Computed values

- PtAg3Sn4 in P2/m: PBEsol average volume per atom 21.7 Å³ per atom
- monoclinic FeIrPtNi in P2/m: LDA (remark: not the ground state) average volume per atom 12.7 Å³ per atom
- monoclinic Fe6Co in C2/m, biaxially strained by -0.8% in the (001) plane: PBE average volume per atom 11.4 Å³ per atom
- monoclinic InSc3O6 in Pm, at 8 GPa: rev-vdW-DF2 average volume per atom 12.1 Å³ per atom
- tetragonal MnFe3Pt4 in I4/mmm: PBE (remark: not the ground state) average volume per atom 14.2 Å³ per atom
- trigonal In3GaSe3S in P3m1, biaxially strained by +2% in the (0001) plane: MACE-MPA-0+D3(BJ) (machine-learned potential) average volume per atom 29.0 Å³ per atom
- rhombohedral Sc3In2N5 in R-3m, biaxially strained by +1.5% in the (0001) plane: PBEsol average volume per atom 12.0 Å³ per atom
- trigonal In4SeS3 in P3m1: PBE+D3(BJ) average volume per atom 27.0 Å³ per atom
- zinc-blende GaSb in F-43m: LDA average volume per atom 27.8 Å³ per atom
- orthorhombic SnSi2N4 in Imma: PBEsol average volume per atom 9.9 Å³ per atom
- tetragonal ZrSe2 (zirconium(IV) selenide) in P42/nmc: PBE average volume per atom 24.3 Å³ per atom
- monoclinic Li3AuB4C4 in P2/m: PBE average volume per atom 8.7 Å³ per atom
- LaScB2O6 in R-3: vdW-DF-C09 average volume per atom 11.7 Å³ per atom
- cubic HgBr (mercury monobromide) in Fm-3m: LDA average volume per atom 26.6 Å³ per atom [experiment: HgBr (I4/mmm): volume 30.00 Å³/atom (diffraction)]
- BaNi2PAs in P4mm, +0.8% uniaxial strain along [110]: PBE average volume per atom 19.5 Å³ per atom
- trigonal Mg2HgSeTe2 in P3m1: SevenNet-0 (machine-learned potential) average volume per atom 32.7 Å³ per atom
- SnSi2CGe2 in Cm, +1.2% biaxial strain in the (001) plane: r2SCAN average volume per atom 19.2 Å³ per atom
- RbNbN2 in R-3m: r2SCAN average volume per atom 14.6 Å³ per atom
- monoclinic Sc3InGa2N6 in C2/m, 40% unlike-species pairs, C2/m ordering: PBEsol average volume per atom 10.9 Å³ per atom
- monoclinic Ga3AlSb4 in Pc: LDA average volume per atom 28.0 Å³ per atom
- cotunnite (PbCl2) in Pnma, +4.5% biaxial strain in the (001) plane: PET-OMat-S (machine-learned potential) average volume per atom 29.4 Å³ per atom [experiment: unstrained PbCl2 (Pnma): volume 25.91 Å³/atom (diffraction)]
- tetragonal La2ZnSnO6 in P4/mmm: PBEsol average volume per atom 12.9 Å³ per atom
- monoclinic Sn2Si3 in Cm, biaxially strained by +2% in the (001) plane: SevenNet-0 (machine-learned potential) average volume per atom 26.3 Å³ per atom
- orthorhombic W3Mo5 in Cmm2, uniaxial strain ∥ [100]: +2.4%: EAM (force field) average volume per atom 15.9 Å³ per atom
- hcp cobalt metal, biaxially strained by -0.8% in the (0001) plane: PET-OMat-S (machine-learned potential) average volume per atom 10.7 Å³ per atom [experiment: unstrained Co (P63/mmc): volume 11.07 Å³/atom (diffraction)]
- tetragonal RuNiAl2 in P4mm, uniaxial strain ∥ [001]: +1%: TPSS average volume per atom 12.7 Å³ per atom
- orthorhombic NbTa2MoC4 in Cmm2: PBE average volume per atom 11.3 Å³ per atom
- orthorhombic InGa2N3 in Imm2: r2SCAN average volume per atom 12.7 Å³ per atom
- tetragonal Si3C2Ge in I-4m2: PET-OMAD-S (machine-learned potential) average volume per atom 13.2 Å³ per atom
- tetragonal Hf3GeO8 in P-4m2: r2SCAN+SOC average volume per atom 10.9 Å³ per atom
- SbCl3 in R-3, at 1 GPa: rev-vdW-DF2 average volume per atom 29.0 Å³ per atom
- cubic NiSi2 (nickel disilicide) in Fm-3m, uniaxial strain ∥ [001]: -1.2%: MACE-MPA-0 (machine-learned potential) average volume per atom 13.4 Å³ per atom [experiment: unstrained NiSi2 (Fm-3m): volume 13.17 Å³/atom (diffraction)]